Computed values

We ran r2SCAN meta-GGA on Cu<sub>2</sub>CdSnTe<sub>3</sub>Se [Cm] and found that its heat of formation is -0.31 eV per atom.

We ran the study of a defect (r²SCAN, along one configuration coordinate) on Fe at the Cu position in wurtz-stannite Cu<sub>2</sub>HgSiS<sub>4</sub> and found that its FWHM of the defect emission band at room temperature is 0.21 eV.

When the (001) surface of Rb16MgHg7F32 [Pmmm] is calculated with r2SCAN meta-GGA, the surface energy γ is 0.21 J m-2.

When Pt<sub>5</sub>ZnGa<sub>2</sub> [Cmmm] is calculated with r2SCAN meta-GGA, the cell volume per atom is 14.7 Å³ per atom.

When Hf4NiRh [F-43m] is calculated with r2SCAN meta-GGA, the net spin moment is 0.00 μ_B/atom.

When HfGeTe (P4/nmm) is measured, the volume is 21.22 Å³/atom (diffraction). When HfGeTe [P4/nmm] is calculated with DFT (PBEsol), the cell volume per atom is 20.7 Å³ per atom.

When Mn3Pt12In [Im-3m] is calculated with r2SCAN meta-GGA, the bulk modulus K is 223 GPa.

We ran r2SCAN meta-GGA on La2PdCu3 [Fmmm] and found that its cell volume per atom is 21.0 Å³ per atom.

When Bi<sub>4</sub>SiTe<sub>7</sub> [P-3m1] is calculated with r²SCAN+D4, the cell volume per atom is 33.7 Å³ per atom.

We ran r2SCAN meta-GGA on the (201) Cr<sub>3</sub>B<sub>2</sub> surface [P4/mbm] and found that its nitrogen adsorption energy calculated with the r²SCAN functional is -1.60 eV.

We ran r²SCAN+rVV10 on the (001) Tl<sub>2</sub>Cu<sub>2</sub>ZrTe<sub>4</sub> surface [C2/m] and found that its surface energy γ is 0.27 J m-2.

When the (11-20) ordered AgIn<sub>0.5</sub>Al<sub>0.5</sub>O<sub>2</sub> surface [P-3m1] is calculated with r2SCAN meta-GGA, the surface energy γ is 0.77 J m-2.

When the (100) surface of tolovkite (IrSbS) is calculated with r²SCAN+rVV10, the ionisation energy is 5.15 eV.

When CrGa<sub>15</sub>Si<sub>8</sub>Te<sub>8</sub> [C2] is calculated with HSE06 hybrid DFT, the calculated band gap is 0.60 eV.

We ran r2SCAN meta-GGA on Mn<sub>2</sub>Fe<sub>3</sub>Co<sub>6</sub>Ge [Immm] and found that its ρ is 8.45 g cm⁻³, its E<sub>compound</sub> − E<sub>competing</sub> phases is 17 meV atom⁻¹, its atomization energy per atom is 4.62 eV per atom and its D(E<sub>F</sub>) is 0.19 per eV per atom.

When Ag<sub>3</sub>NbSe<sub>4</sub> [P-43m] is calculated with HSE06 with spin-orbit coupling, the difference between the direct and fundamental band gaps (HSE06+SOC) is 0.41 eV and the decrease in the HSE06 bandgap on including SOC is 0.04 eV.

We ran r²SCAN+U on Na<sub>2</sub>Mn<sub>3</sub>O<sub>7</sub> [P-1] (remark: the magnetic order is undecided) and found that its net spin moment is 0.75 μ_B/atom.

We ran r2SCAN meta-GGA on the (10-12) surface of LuSc2N3 [P-3m1] and found that its surface energy γ is 1.32 J m-2.

We ran the study of doping limits (r²SCAN, against HSE06's band edges) on BiAl(BO3)2 [R-3] and found that its p-type pinning energy relative to the VBM is 0.91 eV and its CBM energy minus n-type Fermi-level pinning energy is 1.94 eV.

When the (210) W<sub>24</sub>Mo<sub>7</sub>Sn surface [Fm-3m] is calculated with r2SCAN meta-GGA, the surface energy γ is 3.63 J m-2.

We ran r²SCANh on TlBa<sub>16</sub>Cu<sub>15</sub>O<sub>24</sub> [Cm] and found that its heat of formation is -1.84 eV per atom.

We ran r2SCAN meta-GGA on NaZr3N4 [Pm-3m] and found that its calculated band gap is 0.00 eV.

When Hg3Bi4Sb2 [P-1] is calculated with r²SCAN+rVV10, the bulk modulus K is 26 GPa.

When the (121) Cu<sub>3</sub>Au<sub>2</sub> surface [P4/m] is calculated with r2SCAN meta-GGA (remark: on (121), O next to Cu, H to Au and Cu), the H<sub>2</sub>O dissociation barrier relative to the adsorbed molecule at the r2SCAN level is 0.98 eV, the r2SCAN H<sub>2</sub>O(g) dissociative chemisorption barrier is 0.58 eV, the r²SCAN co-adsorption energy of adjacent H<sub>2</sub>O fragments is -0.10 eV and the E<sub>TS</sub> for H<sub>2</sub>O dissociation in r2SCAN is 0.576 eV.